Computed values

CuPdO3 (space group #2)
functional: r²SCAN+U
volume per atom: 10.5 A^3/atom

LaCuSbO (space group #129)
functional: r²SCAN+rVV10
volume per atom: 20.2 A^3/atom

Rb2InGaTe4 (space group #121)
functional: r²SCAN+rVV10
volume per atom: 34.8 A^3/atom

K2TlW2Mo2O12 (space group #115)
functional: r2SCAN
volume per atom: 12.6 A^3/atom

Li2MgZnAs2 (space group P-4m2)
functional: r2SCAN
volume per atom: 18.3 A^3/atom

SrLaGa3O7 (space group #35)
functional: r2SCAN
volume per atom: 14.4 A^3/atom

Ca3SiO (space group #62)
functional: HSE06
volume per atom: 20.9 A^3/atom
experimental value: volume 20.98 Å³/atom (diffraction)

Y3InRh4O12 (space group #6)
functional: r2SCAN
volume per atom: 11.3 A^3/atom

YInO2 (space group Cm)
functional: r2SCAN
volume per atom: 18.0 A^3/atom

LiPt2Ag2 (space group #166)
functional: rev-vdW-DF2
volume per atom: 15.4 A^3/atom

PF3 (space group #205)
functional: HSE06+D3
volume per atom: 17.8 A^3/atom

SrAu2Ge2 (space group #139)
functional: r2SCAN
volume per atom: 21.4 A^3/atom
experimental value: volume 21.05 Å³/atom (diffraction)

Cu2GeO3 (space group #40)
functional: HSE06
volume per atom: 19.9 A^3/atom

Ti3VN3 (space group Cm)
functional: PBEsol
volume per atom: 10.2 A^3/atom

Y2GaSiI2 (space group #156)
functional: r2SCAN
volume per atom: 28.9 A^3/atom

Be2PN3 (space group #44)
functional: HSE06
volume per atom: 7.7 A^3/atom

Rb2ZnAlAs2Br (space group #156)
functional: r2SCAN
volume per atom: 28.8 A^3/atom

Cu2HfTe3 (space group #12)
functional: HSE06
volume per atom: 26.0 A^3/atom
experimental value: volume 24.42 Å³/atom (diffraction)

ZnGa2As2S (space group #44)
functional: r2SCAN
volume per atom: 21.8 A^3/atom

MgGa12O19 (space group #148)
functional: r2SCAN
volume per atom: 10.4 A^3/atom

Sr4CdSi7 (space group #5)
functional: r2SCAN
volume per atom: 23.5 A^3/atom

CaAu2O4 (space group #88)
functional: r2SCAN
volume per atom: 13.0 A^3/atom
experimental value: volume 12.86 Å³/atom (diffraction)

MgZrSb (space group P4/nmm)
functional: r2SCAN
volume per atom: 23.3 A^3/atom

TaNb2VIr4Ge4 (space group #25)
functional: r2SCAN
volume per atom: 17.5 A^3/atom